| compound | symmetry | method | volume [Å³ per atom] | experiment |
|---|---|---|---|---|
| UAsTe | P4/nmm | N12 | 24.0 | volume 25.36 Å³/atom (diffraction) |